DFT results

With optB88-vdW, we obtain for HfNbSi2C4 (space group P3m1) (-1.5% uniaxial strain along [0001]) an average DOS within approximately ±0.4 eV of the Fermi level of 0.271 states/eV per atom, an elastic strain energy of 2.265 meV/atom and a uniaxial stress (+ tensile, − compressive) of -3.666 GPa. With optB88-vdW, we obtain for NbW2MoS8 (space group P3m1) an average DOS within approximately ±0.4 eV of the Fermi level of 0.195 states/eV per atom. With LDA, we obtain for ZrNbN2 (space group P3m1) (+4.5% shear strain between [11-20] and [1-100]) an average DOS within approximately ±0.4 eV of the Fermi level of 0.408 states/eV per atom. Calculations on ZrCo6SiGe5 (space group #183) with PBEsol yield an average DOS within approximately ±0.4 eV of the Fermi level of 0.701 states/eV per atom. Calculations on LiCo2S2O2 (space group Cm) (+0.8% biaxial strain in the (001) plane) with PBEsol (remark: doubtful) yield an average DOS within approximately ±0.4 eV of the Fermi level of 0.574 states/eV per atom. In experiments on FeCr2S4 (Fd-3m), the ordered moment is 3.69 μB (for Fe, at 4 K, by neutron diffraction, on a powder). Calculations on spinel iron chromium sulfide (space group #227) with vdW-DF-cx yield an average DOS within approximately ±0.4 eV of the Fermi level of 0.488 states/eV per atom, a spin polarisation of the electronic states near the Fermi level of 87.97 % and a highest spin magnetic moment among all atomic sites of 3.074 Bohr magnetons. With RPBE, we obtain for Ti2ZrNbO8 (space group #25) (remark: doubtful) an average DOS within approximately ±0.4 eV of the Fermi level of 0.353 states/eV per atom. Calculations on CuCoSb6 (space group #31) (+4.5% axial strain along [010] at fixed cross-section) with r2SCAN+rVV10 yield an average DOS within approximately ±0.4 eV of the Fermi level of 0.492 states/eV per atom. Calculations on In3La5 (space group #193) with r²SCAN yield an average DOS within approximately ±0.4 eV of the Fermi level of 1.254 states/eV per atom. Calculations on Ni5Pd6Mn (space group #123) with vdW-DF-cx yield an average DOS within approximately ±0.4 eV of the Fermi level of 1.402 states/eV per atom, a spin polarisation of the electronic states near the Fermi level of -58.56 % and a highest spin magnetic moment among all atomic sites of 3.928 Bohr magnetons. With PBEsol, we obtain for NiCoRu2Si8 (space group #8) (uniaxial strain ε = -1% along [010]) an average DOS within approximately ±0.4 eV of the Fermi level of 0.286 states/eV per atom, an elastic strain energy of 0.671 meV/atom and a uniaxial stress (+ tensile, − compressive) of -1.387 GPa. Calculations on Nb4Zr2C3N3 (space group #156) ((10-10) in-plane biaxial strain of +2.4%) with PBE yield an average DOS within approximately ±0.4 eV of the Fermi level of 0.326 states/eV per atom, an elastic strain energy of 22.27 meV/atom and a direction-averaged in-plane stress σip (positive for tension) of 12.77 GPa. With r²SCAN, we obtain for Al2Ta3Ti3C4 (space group #156) an average DOS within approximately ±0.4 eV of the Fermi level of 0.331 states/eV per atom. With r2SCAN+rVV10, we obtain for Sn4SSe7 (space group #156) an average DOS within approximately ±0.4 eV of the Fermi level of 0.344 states/eV per atom. With TPSS, we obtain for VTiO4 (space group #14) an average DOS within approximately ±0.4 eV of the Fermi level of 0.351 states/eV per atom, a spin polarisation of the electronic states near the Fermi level of 97.05 % and a highest spin magnetic moment among all atomic sites of 0.960 Bohr magnetons. With LDA, we obtain for WHfO4 (space group #31) an average DOS within approximately ±0.4 eV of the Fermi level of 0.357 states/eV per atom. Calculations on Ti5B2Si (space group #140) (at the lattice parameters of V5B2Si) with LDA yield an average DOS within approximately ±0.4 eV of the Fermi level of 1.111 states/eV per atom. Measurements on unstrained MnB2 (P6/mmm) find an ordered moment of 2.6 μB (for Mn, 77 K). Calculations on MnB2 (space group P6/mmm) (+1.5% biaxial strain in the (0001) plane) with AM05 yield an average DOS within approximately ±0.4 eV of the Fermi level of 0.273 states/eV per atom and a highest spin magnetic moment among all atomic sites of 2.203 Bohr magnetons. With r²SCAN, we obtain for CoCdO2 (space group #26) (ferromagnetic order) an average DOS within approximately ±0.4 eV of the Fermi level of 0.161 states/eV per atom, a spin polarisation of the electronic states near the Fermi level of -75.26 % and a highest spin magnetic moment among all atomic sites of 2.640 Bohr magnetons. With PBE, we obtain for Ni3RuSi8 (space group #123) an average DOS within approximately ±0.4 eV of the Fermi level of 0.252 states/eV per atom. With vdW-DF-cx, we obtain for Nb4ZrSe9Te (space group P3m1) an average DOS within approximately ±0.4 eV of the Fermi level of 0.512 states/eV per atom. With LDA, we obtain for Mo3VC2 (space group #7) (+2% biaxial strain parallel to (001), zero out-of-plane strain) an average DOS within approximately ±0.4 eV of the Fermi level of 0.605 states/eV per atom. With PBEsol, we obtain for W3VS5Se3 (space group P3m1) (+2% biaxial strain in the (0001) plane) an average DOS within approximately ±0.4 eV of the Fermi level of 0.172 states/eV per atom, a spin polarisation of the electronic states near the Fermi level of -19.81 % and a highest spin magnetic moment among all atomic sites of 0.913 Bohr magnetons. Calculations on WTi3Si8 (space group #8) with r²SCAN yield an average DOS within approximately ±0.4 eV of the Fermi level of 0.372 states/eV per atom. Calculations on Ga7AlN6Sb2 (space group Pm) with PBEsol yield an average DOS within approximately ±0.4 eV of the Fermi level of 0.175 states/eV per atom. With PBE, we obtain for NbTaHf2C4 (space group #12) ([010]–[100] shear strain: +1.12%) an average DOS within approximately ±0.4 eV of the Fermi level of 0.294 states/eV per atom, an elastic strain energy of 0.978 meV/atom and a tangential stress of 2.379 GPa. With optB88-vdW, we obtain for Mo2WNbS8 (space group #187) (remark: doubtful) an average DOS within approximately ±0.4 eV of the Fermi level of 0.189 states/eV per atom. Calculations on Mo2Nb2Hf2C5 (space group #8) ((001) in-plane biaxial strain of +1.6%) with PBEsol yield an average DOS within approximately ±0.4 eV of the Fermi level of 0.356 states/eV per atom, an elastic strain energy of 8.932 meV/atom and a direction-averaged in-plane stress σip (positive for tension) of 7.353 GPa. With PBEsol, we obtain for MnGa4 (space group Im-3m) (remark: doubtful) an average DOS within approximately ±0.4 eV of the Fermi level of 0.366 states/eV per atom. Calculations on Ti8Si5Ge3 (space group #12) ((100) in-plane biaxial strain of -3%) with optB88-vdW (remark: doubtful: the average over energy may be far from the value at the Fermi level itself, and can even change the other way) yield an average DOS within approximately ±0.4 eV of the Fermi level of 0.560 states/eV per atom. Calculations on Ti2ZrHfN2 (space group #4) with PBE yield an average DOS within approximately ±0.4 eV of the Fermi level of 0.524 states/eV per atom. With PBE, we obtain for mu-Fe6Ta7 (without spin polarization) an average DOS within approximately ±0.4 eV of the Fermi level of 1.406 states/eV per atom and an E − EFM (reference started ferromagnetic) of 78.45 meV per Fe atom.